DFT results

When Ru4Rh2NiAl7 (C2/m, no. 12) (at p = 3 GPa) is calculated with HISS, the D(E) averaged from about 0.4 eV below to about 0.4 eV above E_F is 0.181 states/eV per atom.
When Pu (I4/mmm, no. 139) is calculated with DFT-PBEsol, the D(E) averaged from about 0.4 eV below to about 0.4 eV above E_F is 3.139 states/eV per atom, the G_VRH is 26.57 GPa, the modulus of elasticity (Hill average) is 68.71 GPa, the largest local spin magnetic moment μ_spin is 4.085 Bohr magnetons, the Hill-averaged Poisson ratio is 0.293 and the longitudinal acoustic velocity (polycrystalline average) is 2.098 km s⁻¹. Experimentally, Pu (P21/m) has a shear modulus of 58.9 GPa (at 18.4 K, by resonant ultrasound spectroscopy, on a polycrystal) and a Poisson's ratio of 0.1781 (polycrystal, 297.9 K, resonant ultrasound spectroscopy). Experimentally, Pu (alpha, P21/m) has a longitudinal speed of sound of 2.255 km/s (298 K). Experimentally, Pu (monoclinic, P21/m) has a Young's modulus of 96.5 GPa.
We ran DFT-r2SCAN on HfTiVTa2C5 (Pm) (+2.4% biaxial strain in the (001) plane, other dimensions held) and found that its D(E) averaged from about 0.4 eV below to about 0.4 eV above E_F is 0.324 states/eV per atom, its energy difference ΔE with respect to the unstrained lattice is 25.71 meV atom⁻¹ and its mean in-plane normal stress in the tension-positive convention is 15.06 GPa.
We ran DFT (LDA) on InBi4Se7 (P-3m1, no. 164) (remark: doubtful: the average over energy may be far from the value at the Fermi level itself, and can even change the other way) and found that its D(E) averaged from about 0.4 eV below to about 0.4 eV above E_F is 0.243 states/eV per atom.